Crystal  Space group  Case  Functional  Result  measured
SnMo2S5Se  Cm  -3% biaxial strain in the (001) plane  rVV10  volume 20.5 Å³/atom  -
CaMg2Sb2  P-3m1  at 6 GPa  PET-OMAD-S (machine-learned potential)  elastic constant C44 40.91 GPa; Poisson's ratio (Hill average) 0.278; longitudinal speed of sound in a polycrystal 4.912 km/s; transverse speed of sound in a polycrystal 2.722 km/s; elastic Debye temperature 310.3 K  CaMg2Sb2 (P-3m1) at ambient pressure: longitudinal speed of sound = 4.33 km/s (polycrystal), transverse speed of sound = 2.716 km/s (polycrystal)